First-principles data

| crystal | space group | system | functional | result | measured |
|---|---|---|---|---|---|
| C28H16N2 | C2/c | at 4.5 GPa | rVV10 | mean atomic volume 8.4 Å3/atom | C28H16N2 (C2/c) at ambient pressure: volume = 10.38 Å³/atom (190 K, diffraction) |
| trigonal Ru2AgCu5 | P3m1 | - | r²SCAN | reflectance at 589 nm 67.60 %; real part of the complex refractive index at 589 nm 2.462; imaginary refractive index (589 nm) 4.291; real part of the complex refractive index at 193 nm 1.061; imaginary refractive index (193 nm) 1.957 | - |